DFT results

[DFT (r2SCAN)] AlPS3Se (P1), +0.8% biaxial strain in the (001) plane (remark: without LO-TO splitting): top optical phonon = 539 cm⁻¹
[vdW-DF2] PF5 (P63/mmc), 1 GPa (remark: without LO-TO splitting): top optical phonon = 896 cm⁻¹
[LDA+U] Zn6TiO8 (Fm-3m) (remark: without LO-TO splitting): top optical phonon = 632 cm⁻¹
[DFT (r2SCAN)] MgIn2O4 (R3m) (remark: without LO-TO splitting): top optical phonon = 653 cm⁻¹
[HSE06+D3(BJ)] C6N4 (P21/c), 2 GPa (remark: without LO-TO splitting): top optical phonon = 2402 cm⁻¹
[DFT-PBEsol] ordered In0.5Ga0.5P0.25As0.75 (R3m), 4 GPa (remark: without LO-TO splitting): top optical phonon = 338 cm⁻¹
[r2SCAN+D3(BJ)] PbCl4 (I-42m), 4.5 GPa (remark: without LO-TO splitting): top optical phonon = 357 cm⁻¹
[hybrid DFT (HSE06)] Pb3HgSeTe3 (Amm2) (remark: without LO-TO splitting): top optical phonon = 141 cm⁻¹
[DFT (r2SCAN)] Ag2ZnPbTe4 (I-4) (remark: without LO-TO splitting): top optical phonon = 169 cm⁻¹
[rVV10] ZnCu3O4 (Pmm2) (remark: doubtful; without LO-TO splitting): top optical phonon = 527 cm⁻¹
[rVV10] HfPt2S6 (C2/m) (remark: without LO-TO splitting): top optical phonon = 328 cm⁻¹
[DFT (r2SCAN)] BeCd2Te3 (Cmc21) (remark: without LO-TO splitting): top optical phonon = 434 cm⁻¹
[GFN1-xTB (tight binding)] B4P2AsSb (P-4m2) (remark: without LO-TO splitting): top optical phonon = 749 cm⁻¹
[DFT (r2SCAN)] CsKScInCl6 (R3) (remark: without LO-TO splitting): top optical phonon = 276 cm⁻¹
[DFT (r2SCAN)] ordered Ba0.8Ca0.2Se (R-3m), [0001]–[1-100] shear strain: +2.25% (remark: without LO-TO splitting): top optical phonon = 216 cm⁻¹
[rVV10] SnH4 (C2/c), at 2 GPa (remark: without LO-TO splitting): top optical phonon = 1889 cm⁻¹
[DFT (r2SCAN)] Pt2AgGa (I4/mmm) (remark: without LO-TO splitting): top optical phonon = 203 cm⁻¹
[DFT (r2SCAN)] Zr2VB4 (Immm), (001) in-plane biaxial strain of -2.4% (remark: without LO-TO splitting): top optical phonon = 898 cm⁻¹
[SG4] rock-salt YN (Fm-3m) (remark: without LO-TO splitting): top optical phonon = 195 cm⁻¹
[PET-OMAD-S+D3(BJ) (machine-learned potential)] Ca2SCl2 (P-3m1) (remark: without LO-TO splitting): top optical phonon = 296 cm⁻¹
[PET-OMAD-S (machine-learned potential)] K2NiCl4 (P4/mmm) (remark: without LO-TO splitting): top optical phonon = 365 cm⁻¹
[DFT-PBEsol] Ta2RuCN2 (Pm) (remark: without LO-TO splitting): top optical phonon = 716 cm⁻¹
[DFT (r2SCAN)] BaMgAg2Al (I-4m2) (remark: without LO-TO splitting): top optical phonon = 220 cm⁻¹
[DFT-PBEsol] CsZnBiF6 (P312), (10-10) in-plane biaxial strain of -1.5%, no out-of-plane cell relaxation (remark: without LO-TO splitting): top optical phonon = 433 cm⁻¹
[rVV10] skippenite (Bi2Se2Te) (R-3m) (remark: without LO-TO splitting): top optical phonon = 158 cm⁻¹ [expt.: highest zone-centre phonon 159 cm⁻¹ (rhombohedral tetradymite-type, 300 K, polarised micro-Raman)]
[DFT-PBEsol] CaLa2Ga3 (P4/mmm) (remark: without LO-TO splitting): top optical phonon = 179 cm⁻¹
[DFT (r2SCAN)] ordered Hg0.8Zn0.2Se0.4Te0.6 (R3m), (11-20) in-plane biaxial strain of -2% (remark: without LO-TO splitting): top optical phonon = 185 cm⁻¹
[DFT (LDA)] ordered Sn0.1Ge0.3Si0.6 (Imm2) (remark: without LO-TO splitting): top optical phonon = 484 cm⁻¹
[PET-OMat-S (machine-learned potential)] ordered Sb1.5P0.5As2Ga (Imm2) (remark: without LO-TO splitting): top optical phonon = 294 cm⁻¹
[PET-MAD-S 1.6 (machine-learned potential)] K2ZnZrS4 (P2/m) (remark: without LO-TO splitting): top optical phonon = 328 cm⁻¹
[DFT (r2SCAN)] LaPtSn (P-6m2), -1.2% biaxial strain in the (11-20) plane (remark: without LO-TO splitting): top optical phonon = 175 cm⁻¹
[hybrid DFT (HSE06)] LuCuSi (P63mc), (0001) in-plane biaxial strain of +1% (remark: without LO-TO splitting): top optical phonon = 308 cm⁻¹